First-principles data

SevenNet-l3i5 (machine-learned potential) gives ordered InAs0.25Sb0.75 [No. 38] a cell volume per atom of 34.8 A^3/atom.
AM05 predicts that AgInTeSe [Pmm2] has a cell volume per atom of 30.4 A^3/atom.
DFT (PBEsol) gives HfZrN2 [P4/mmm] a cell volume per atom of 11.6 A^3/atom.
BKS (force field) predicts that alpha-cristobalite SiO2 has a cell volume per atom of 13.2 A^3/atom. Experiment gives SiO2 (P41212) a volume of 14.27 Å³/atom (296 K, diffraction).
MACE-MPA-0 (machine-learned potential) predicts that YCo3Ni2 [Cmmm] has a cell volume per atom of 13.8 A^3/atom.
WC predicts that Cs3GaCl6 [Fm-3m] has a cell volume per atom of 33.1 A^3/atom.
DFT (PBEsol) predicts that CuPt-ordered Ga0.5Al0.5As has a cell volume per atom of 23.0 A^3/atom.
PET-MAD-S 1.6 (machine-learned potential) predicts that ScInGaAlS6 [No. 8] has a cell volume per atom of 22.4 A^3/atom.